formula & symmetry & functional & remark & result & measured \\
\hline
wurtzite indium monophosphide & P63mc & PET-OMAD-S (machine-learned potential) & without LO-TO splitting & highest-frequency Γ mode without LO–TO splitting 321 cm-1 & InP (zincblende, F-43m): highest zone-centre phonon = 308.2 cm⁻¹ (4.2 K, quoted from earlier work) \\
TaNi2Cu & I-4m2 & DFT-LDA & - & volume 12.0 Å³/atom & - \\